Calculated properties

We ran r²SCAN on palladium zinc sulfide (Pd₅ZnS) (space group No. 123) and found that its E_f is -0.4 eV/atom.
We ran r²SCAN on Zr₃₅Ti₃₆RhAl₃₆ intermetallic (space group No. 166) and found that its E_f is -0.4 eV/atom.
We ran r²SCAN on manganese aluminum germanide (Mn₆AlGe) (space group No. 12) and found that its E_f is -0.2 eV/atom.
We ran r²SCAN on rock-salt TaC (space group No. 225) and found that its E_f is -0.7 eV/atom. Measurements on it find a formation enthalpy of -35 kcal/mol (298 K).
We ran r²SCAN on PrAuAl₂ intermetallic (space group No. 166) and found that its E_f is -0.7 eV/atom.
When zirconium aluminum carbide (Zr₃Al₄C₆) (space group No. 166) is calculated with r²SCAN, the E_f is -0.6 eV/atom.
We ran LDA on titanium niobium carbide (Ti₃NbC₂) (space group No. 166) and found that its E_f is -0.6 eV/atom.
We ran r²SCAN on RbC₄O₃N₂H₄I (space group No. 14) and found that its E_f is -0.7 eV/atom.
When magnesium niobium oxide (Mg₃Nb₆O₁₁) (space group No. 164) is calculated with GGA-PBEsol, the E_f is -2.5 eV/atom.
We ran r²SCAN on hexagonal FeInO3 (space group P63/mmc) and found that its E_f is -1.8 eV/atom.
We ran r²SCAN on MgPdAl intermetallic (space group No. 62) and found that its E_f is -0.6 eV/atom.
We ran r²SCAN on pyrochlore La₂Ir₂O₇ and found that its E_f is -2.2 eV/atom.
When lead cadmium bromide (Pb₂CdBr₆) (space group No. 162) is calculated with r2SCAN+rVV10, the E_f is -1.0 eV/atom.
When Ca(N₃)₂ (space group No. 70) is calculated with r2SCAN+rVV10, the E_f is -0.3 eV/atom. In experiments on Ca(N3)2 (Fddd), the formation enthalpy is 3.5 kcal/mol (298 K).
When delafossite CuFeO₂ is calculated with r2SCANh, the E_f is -1.3 eV/atom. In the lab, CuFeO2 (R-3m) shows a formation enthalpy of -512.9 kJ/mol (298 K, Kubaschewski's thermochemical tables).
When bismuth ruthenium oxide (Bi₄Ru₆O₁₉) (space group No. 146) (NSP calculation) is calculated with r²SCAN, the E_f is -1.1 eV/atom.
We ran r²SCAN on Cu2InGaTe4 (space group I-4) and found that its E_f is -0.4 eV/atom.
We ran HSE on LaAsTe (space group No. 62) and found that its E_f is -1.5 eV/atom.
We ran GGA-PBEsol on VW₃ intermetallic (space group No. 225) and found that its E_f is -0.1 eV/atom.
When Hf₃Tc₂Pd intermetallic (space group No. 123) is calculated with r²SCAN, the E_f is -0.7 eV/atom.
When yttrium bismuth telluride (Y₃Bi₂Te) (space group No. 71) is calculated with r2SCAN+rVV10, the E_f is -1.3 eV/atom.
We ran r²SCAN on Sc₈OsCu₂ intermetallic (space group No. 12) and found that its E_f is -0.3 eV/atom.
When Ta₂Ru₃Cd intermetallic (space group No. 123) is calculated with r²SCAN, the E_f is -0.4 eV/atom.
When HgCd2Se2S (space group Cmc21) is calculated with HSEsol, the E_f is -0.6 eV/atom.